Calculated properties

Calculations on SrLuMn4P4 (strontium lutetium manganese phosphide) in P4/mmm, tetragonal with r²SCAN yield a density of 5.85 g/cm³, an energy above competing phases of 116 meV/atom, a cohesive energy of 4.16 eV/atom and a states at Fermi level of 0.39 per eV per atom.
With r2SCAN linear response, Monte Carlo, we obtain for Sr3Fe2O5I2 in I4/mmm (transition: Néel) a Néel temperature by linear response of 528 K.
With GGA-PBE, we obtain for ScPt2Sn in Fm-3m a formation energy of -0.88 eV per atom.
Calculations on SrMoF6 (strontium molybdenum fluoride) in I4/m, tetragonal with r²SCAN yield a volume of 20.8 Å³ per atom.
Calculations on LaAcAg2As4 (lanthanum actinium silver arsenide) in Cm, monoclinic with r2SCAN+rVV10 yield a density of 7.84 g/cm³, an energy above competing phases of 12 meV/atom, a cohesive energy of 4.27 eV/atom and a states at Fermi level of 0.13 per eV per atom.
Calculations on intermetallic Gd3Co13Ni2 in P6/mmm, hexagonal (U: 5, valence: 3) with r2SCAN+U, with Gd³⁺ and U = 5 eV yield a position of the highest filled 4f level by r2SCAN+U of -7.4 eV and a position of the lowest empty 4f level by r2SCAN+U of 4.6 eV.
With r2SCAN+U, we obtain for KNiO2 in I-42d a formation energy of -1.20 eV per atom.
With r²SCAN, we obtain for B2Cu3O8Sr2 in C2/m, monoclinic a formation energy of -2.01 eV per atom.
With HSE, we obtain for NaScS2 in R-3m a net magnetic moment of 0.00 μB per atom.
Calculations on RbCuCrF6 (rubidium copper chromium fluoride) in Pnma, orthorhombic with r2SCAN+rVV10 (remark: the magnetic order is undecided) yield a net magnetic moment of 0.00 μB per atom.
Calculations on NiO6PrTe in P21/c, monoclinic with r²SCAN yield a volume of 12.8 Å³ per atom.
With r²SCAN, we obtain for Li3ScCl6 (lithium scandium chloride) in C2/m, monoclinic a volume of 20.7 Å³ per atom.
Calculations on K3Cu3P2 in R-3m with HSE yield a calculated least direct gap of 2.08 eV.
Calculations on ThC7 (thorium carbide) in C2/m, monoclinic with r2SCAN+rVV10 yield a net magnetic moment of 0.00 μB per atom.
Calculations on Rb3Sc2CrO6 (rubidium scandium chromium oxide) in C2/m, monoclinic with r²SCAN (remark: the magnetic order is undecided) yield a largest atomic moment of 2.50 μB, a magnetisation of 0.21 T and a lead of parallel spins over the best other order of 0.0 meV per magnetic atom.
Calculations on Cs2AgCuO2 (cesium silver copper oxide) in C2/m, monoclinic with r2SCANh yield a calculated band gap of 2.11 eV.
With r²SCAN, we obtain for intermetallic FeCo2Be in Fm-3m, cubic a density of 7.55 g/cm³, an energy above competing phases of 54 meV/atom, a cohesive energy of 4.63 eV/atom and a states at Fermi level of 0.63 per eV per atom.
Experimentally, BNaO2 (R-3c) has a formation enthalpy of -977 kJ/mol (298 K). With GGA-PBEsol, we obtain for BNaO2 in P21/c, monoclinic a formation energy of -2.26 eV per atom.
With r2SCAN+rVV10, we obtain for As2Cl3F3 in P1, triclinic a calculated band gap of 4.50 eV.
With r2SCAN+U+rVV10, we obtain for VMoO3 (vanadium molybdenum oxide) in R3c, rhombohedral a formation energy of -2.22 eV per atom.
With r²SCAN, we obtain for VCoAl5 in P4/mmm a bulk modulus of 120 GPa.
With r2SCAN+U, we obtain for AsBr5Mn4 in P1, triclinic a density of 4.00 g/cm³ and an energy above competing phases of 21 meV/atom.
Calculations on Sc4Zr3S12 in P2/m with HSE yield a calculated band gap of 1.63 eV.
Calculations on ScReSi in P-62m with r²SCAN yield a formation energy of -0.64 eV per atom.
Experiment gives CsCoO2 (Cmce) an ordered moment of 2.628 μB (for Co, 300 K, neutron powder diffraction). With HSE, we obtain for CsCoO2 (cesium cobalt oxide) in Fdd2, orthorhombic a largest atomic moment of 2.79 μB, a magnetisation of 0.00 T and a lead of parallel spins over the best other order of -276 meV per magnetic atom.
With r²SCAN, we obtain for MnRu2P (manganese ruthenium phosphide) in Fm-3m, cubic a largest atomic moment of 3.47 μB, a magnetisation of 0.92 T, a size of the spin polarisation at Fermi level of 94 % and a lead of parallel spins over the best other order of 5 meV per magnetic atom.
Measurements on AlPO4 (berlinite, P3121) find a density of 2.64 g/cm³. With r²SCAN, we obtain for AlPO4 in C2 a density of 2.09 g/cm³, an energy above competing phases of 13 meV/atom and a cohesive energy of 5.90 eV/atom.
Calculations on intermetallic Os4Pt in P63/mmc, hexagonal with r²SCAN yield a volume of 14.3 Å³ per atom.
With r2SCAN+U, we obtain for Fe3Cr4Nb3O20 in Cmmm (element: Li) a mean binding energy of Li in the voids of 3.11 eV per atom, a mean voltage on filling with Li of 3.11 V, a swelling on filling with Li of 6.9 %, a Li atoms taken up per formula unit of 4 and an energy above rivals once filled with Li of 113 meV per atom.
With r2SCAN+U, we obtain for Fe3(PO4)2 in Pbca a largest atomic moment of 3.48 μB, a magnetisation of 0.00 T and a lead of parallel spins over the best other order of -4 meV per magnetic atom.
Calculations on intermetallic SrPt2Al4Sn in P4mm, tetragonal with GGA-PBE yield a volume of 20.6 Å³ per atom.
Calculations on Sr2FeO4 (strontium iron oxide) in Cmce, orthorhombic (double counting: following, kelvin: 600) with PBEsol+DMFT at 600 K yield a magnetic ions' share of the states at the poorer edge of that gap of 0.0 %.